Calculations on CuMnSb in F-43m with WC (remark: not the ground state) yield a density of states within about 0.2 eV of the Fermi level of 0.477 states/eV per atom, a mean Fermi velocity of 5.687 10⁵ m/s, a spin polarisation near the Fermi level of -30.00 % and a largest spin moment on one atom of 3.840 μB. Experimentally, it has an ordered moment of 3.9 μB (cubic half-Heusler, for Mn).

Calculations on VNbC2 in P-6m2 (-3% biaxial strain in the (0001) plane) with PBEsol yield a density of states within about 0.2 eV of the Fermi level of 0.579 states/eV per atom, a mean Fermi velocity of 3.532 10⁵ m/s, an energy relative to the unstrained cell of 28.98 meV/atom and a mean in-plane stress, positive in tension of -16.17 GPa.